Simulation summary

r2SCAN+D3(BJ) run on In2SSe (Cm, No. 8) finished: formation energy = -0.69 eV/atom
r²SCAN run on Al2Ru (P4/mmm) finished: formation energy = -0.56 eV/atom
PET-OMat-S (machine-learned potential) run on CoMn5 (Amm2, No. 38) finished: formation energy = -0.03 eV/atom
GGA-PBEsol run on Co2Fe5Pd (I-4m2, No. 119) (remark: doubtful: the cells may differ in a second way, such as a distortion that only some of them made, so their differences needn't come from the stated change) finished: formation energy = 0.05 eV/atom
mBEEF run on Co2CrMo4W5 (C2/m, No. 12) (remark: doubtful: it includes the strain energy of another functional's geometry) finished: formation energy = 0.33 eV/atom
GGA-PBEsol run on AlFe2GaNi12 (I4/mmm, No. 139) finished: formation energy = -0.23 eV/atom
PET-OMat-S (machine-learned potential) run on La3MnSb5 (P63/mcm) finished: formation energy = -0.84 eV/atom
r²SCAN run on HfMn2Ni9 (I4/mmm), I4/mmm order with 67% unlike pairs finished: formation energy = -0.26 eV/atom
PET-OMat-S (machine-learned potential) run on Au2Ni2Sn3 (Amm2, No. 38) finished: formation energy = -0.01 eV/atom
r²SCAN run on FeGeNi2 (Fm-3m, No. 225) finished: formation energy = -0.16 eV/atom; vs experimental value: FeGeNi2 (alloy, Pm-3m): formation enthalpy -103.2 kJ/mol, or -0.2674 eV/atom (high-temperature direct reaction calorimetry)
r²SCAN run on CaLi (Pm-3m, No. 221) finished: formation energy = 0.00 eV/atom
r²SCAN run on Ir2NbTiY (I-4m2, No. 119) finished: formation energy = -0.81 eV/atom